First-principles data

orthorhombic TiSnO4 in Cmm2, no. 35 | r2SCAN+rVV10 | V/N 11.2 Å3/atom
rhombohedral aluminum molybdate in R-3c, no. 167 | r2SCAN meta-GGA | theoretical density 3.25 g/cm³ | energy above the convex hull of competing phases -26 meV/atom | cohesive energy (E_coh) 5.88 eV/atom
hexagonal Li4SrAl in P6/mmm, no. 191 | r2SCAN meta-GGA | theoretical density 1.65 g/cm³ | energy above the convex hull of competing phases 40 meV/atom | cohesive energy (E_coh) 2.00 eV/atom | DOS at EF 0.55 per eV per atom
orthorhombic NaBa2O(010) surface in Cmme, no. 67 | r2SCAN+rVV10 | surface formation energy 0.29 J/m2
monoclinic CoSeCl in C2/m, no. 12, gap: G0W0, wavelength: 193, thickness: 500 | an independent-particle absorption spectrum (r2SCAN+rVV10, shifted to G0W0's gap) | calculated blueshift of the optical absorption onset from the electronic band gap 0.11 eV | real refractive index (193 nm) 1.57 | Δn(193 nm) 0.375
orthorhombic PrMoN2 in Pnma, no. 62 | r2SCAN meta-GGA (remark: 4f moments left out) | magnetic moment 0.00 μB per atom
trigonal InGeS3(0001) surface in P-31m, no. 162 | r2SCAN+rVV10 | surface formation energy 0.13 J/m2
Hg4BeS5 in I-4 | r2SCAN+rVV10 | calculated band gap 0.60 eV
Mg2GeSiN4 in I-42m | r2SCAN meta-GGA | magnetic moment 0.00 μB per atom
rhombohedral Ho4Ir3 in R-3m, no. 166 | r2SCAN+D4 | intermediate-to-maximum principal plasma frequency ratio 1 | solar absorptivity of a planar surface 44 % | reflectance contrast between polarisations at 1064 nm 4 points
tetragonal InPS4 in I-4, no. 82 | a calculation of effective masses (r2SCAN on HSE06's structure, without spin-orbit coupling) | energy of the lowest opposite-spin conduction state above the conduction band minimum 0.00 eV | vertical energy gap from the conduction band edge to the next band up 0.67 eV | smallest separation ΔE_min to the next band for near-edge hole states 0.39 eV | lowest hole effective mass in any crystal direction 0.87 mₑ | highest hole effective mass in any crystal direction 1.29 mₑ | depth of the highest opposite-spin valence state below the valence band maximum 0.00 eV
orthorhombic magnesium silicon nitride in Pna2_1, no. 33 | derived from AMSET without the carriers' screening of phonons (r2SCAN's bands fitted to HSE06's, with spin-orbit coupling), and from the phonons' Boltzmann equation (r2SCAN) | n-type zT_max at 600 K with κ_lat extrapolated from 300 K 0.0057
orthorhombic LaSb3O9 in Cmcm, no. 63 | r2SCAN+D4 | theoretical density 6.30 g/cm³ | energy above the convex hull of competing phases -57 meV/atom
3C-SiC in F-43m | r2SCAN meta-GGA | G-modulus 203 GPa | E 470 GPa; vs observed: shear modulus = 192 GPa (zinc blende (3C, beta), quoted earlier experiment), Young's modulus = 450 GPa (polycrystal, CVD, average of commercial grades)
rhombohedral MgFeBr4 in R-3m, no. 166 | r2SCAN+U (remark: the magnetic order is undecided) | magnetic moment 0.67 μB per atom
trigonal MgZr5N6 in P-3m1, no. 164 | r2SCAN+rVV10 | magnetic moment 0.00 μB per atom
tetragonal La2GeH2 in I4/mmm, no. 139 | HSE06 hybrid DFT | theoretical density 6.12 g/cm³ | energy above the convex hull of competing phases 47 meV/atom
Cu2InAlSe3S in P1, (11-1) surface | r2SCAN meta-GGA | surface formation energy 0.47 J/m2
orthorhombic Ti4V3Mn5 in Amm2, no. 38 | r2SCAN meta-GGA | G-modulus 73 GPa | E 179 GPa
orthorhombic K2ZnGe2O6 in C222_1, no. 20 | r2SCAN meta-GGA | G-modulus 23 GPa | E 60 GPa
monoclinic Ba2SnTe3 in C2/m, no. 12, temperature: 600, bands: hse06, carriers: electrons, doping: 19 | AMSET without the carriers' screening of phonons (r2SCAN's bands fitted to HSE06's, with spin-orbit coupling) | Seebeck coefficient calculated with AMSET at 600 K and an electron concentration of 10¹⁹ cm⁻³ -382 μV K⁻¹ | peak n-type thermoelectric power factor S²σ at 600 K from AMSET 7.9 μW/(cm K²) | maximum n-type power factor along the best axis at 600 K (AMSET) 9.7 μW/(cm K²) | thermoelectric power factor (PF) anisotropy ratio, best/worst axis, with electron doping optimised for the best axis (AMSET, T = 600 K) 1.5 | maximum figure of merit zT under electron doping at 600 K using an assumed lattice thermal conductivity 0.37
cubic Ca6SnO8 in Fm-3m, no. 225 | PBEsol, with HSE06's band energies | percentage of n-type resistivity due to acoustic-phonon scattering, rounded to the nearest 5% 0.00 % | momentum relaxation time τm of electrons 30 fs | electron mobility along the highest-mobility axis (full matrix elements) 120 cm²/(V s) | magnitude of the Seebeck coefficient at an electron concentration of 10¹⁸ cm⁻³ in that model 330 μV K⁻¹ | electron density-of-states effective mass (HSE06) 0.41 mₑ | weighted electron mobility μ(m*_DOS/me)^(3/2) 32 cm²/(V s)
monoclinic Pt2SnBi3 in P2_1, no. 4 | r2SCAN+rVV10 | compression modulus 100 GPa
orthorhombic Ti3O3N2 in Cmcm, no. 63 | HSE06 hybrid DFT | formation energy from the elements -2.50 eV/atom
hexagonal NbMn2 in P6_3/mmc, no. 194 | r2SCAN meta-GGA | solar absorptivity of a planar surface 40 % | luminous transmittance in daylight (10 nm film) 16 % | localized surface plasmon resonance quality factor −ε1/ε2 at 633 nm 0.00 | spectral reflectance at 633 nm 60 % | average interband ε2 from 800 to 2500 nm 46.2 | volume-normalized absorption cross-section of a small spherical particle in water, averaged over λ = 700–1350 nm 3.3 μm² per μm³
BiSb3Te3 in R-3m | Boltzmann equation in r2SCAN+rVV10 (remark: without scattering by electrons; metallic, and in good metals electrons carry most of the heat; the lattice part leaves out scattering by electrons, so may be too high) | r2SCAN BTE lattice thermal conductivity at room temperature, averaged over x, y and z 1.50 W/(m·K)
hexagonal lead diselenide in P6_3mc, no. 186 | HSE06+D3 | formation energy from the elements -0.07 eV/atom
PuBi2 in Cmcm | r2SCAN+rVV10, from the optical spectrum | Drude plasma frequency 3.17 eV
Ca2IrPdP2 in Pmc21 | the bands' velocities (r2SCAN, with PBEsol's spin-orbit correction) | Drude plasma frequency from r2SCAN, SOC-corrected where applicable 2.39 eV
HfNb2C3 in P-3m1 | anisotropic Eliashberg theory in PBEsol | superconducting transition temperature from anisotropic Eliashberg theory 4.3 K
trigonal Hf2(CN2)N2 in P-3m1, no. 164 | Boltzmann equation in r2SCAN | off-diagonal share of the lattice thermal conductivity at room temperature from r2SCAN Boltzmann transport 5.78 % | max-to-min anisotropy ratio of the phonon thermal conductivity at room temperature from r²SCAN BTE calculations 1.18 | κ_lat along the lowest-conductivity axis (T = 300 K, BTE, r²SCAN) 3.21 W/(m·K) | mean relative phonon linewidth at room temperature (BTE, r2SCAN) 3.70 % | r²SCAN-calculated mean κph at room temperature 3.59 W/(m·K)
Hg2ZnSe3 in Imm2, (001) surface | r2SCAN+rVV10 | surface formation energy 0.39 J/m2